DFT results

GGA-PBEsol run on ceria (CeO2) [Fm-3m], at 2 GPa finished: volume = 13.0 Å^3/atom [lab value: CeO2 (Fm-3m) at ambient pressure: volume 13.18 Å³/atom (298 K, diffraction)]
r²SCAN+D3(BJ) run on GeSSe [No. 156] finished: volume = 21.2 Å^3/atom
PET-OMat-S (machine-learned potential) run on L12 ScAl3 finished: volume = 17.3 Å^3/atom
PET-OMAD-S (machine-learned potential) run on rock salt YS, P = 0.5 GPa finished: volume = 20.2 Å^3/atom [lab value: YS (Fm-3m) at ambient pressure: volume 20.65 Å³/atom (diffraction)]
PET-OMAD-S (machine-learned potential) run on 3C-SiC [No. 216], (001) biaxial strain, ε = -1.2% finished: volume = 10.2 Å^3/atom [lab value: unstrained SiC (F-43m): volume 10.35 Å³/atom (diffraction)]
GGA-PBEsol run on Mg4SiGe [No. 123] finished: volume = 21.3 Å^3/atom
GGA-PBEsol run on V2TlS2 [No. 139] finished: volume = 18.3 Å^3/atom
GGA-PBEsol run on ScAlN2 [No. 123], ε_[110] = +3.6%, uniaxial finished: volume = 10.1 Å^3/atom
PET-OMat-S (machine-learned potential) run on BeCdSSe [No. 156], (0001) biaxial strain, ε = -3.6% finished: volume = 20.4 Å^3/atom
GGA-PBEsol run on TiNb2N3 [No. 187] finished: volume = 10.3 Å^3/atom
PET-MAD-S 1.6 (machine-learned potential) run on TiCuAl2 [No. 156] finished: volume = 15.1 Å^3/atom
PET-OMAD-S (machine-learned potential) run on beta′-MgAg finished: volume = 17.7 Å^3/atom [lab value: volume 18.00 Å³/atom (diffraction)]
r2SCAN meta-GGA run on niccolite (NiAs), (0001) biaxial strain, ε = +2% finished: volume = 14.4 Å^3/atom [lab value: unstrained NiAs (P63/mmc): volume 14.07 Å³/atom (diffraction)]
GGA-PBE run on B2 RuGa [No. 221], P = 6 GPa finished: volume = 13.6 Å^3/atom [lab value: RuGa (Pm-3m) at ambient pressure: volume 13.64 Å³/atom (diffraction)]
r2SCAN meta-GGA run on L12 LuAl3 [No. 221] finished: volume = 18.0 Å^3/atom
GGA-PBE run on IrCuAl2 [No. 123] finished: volume = 13.6 Å^3/atom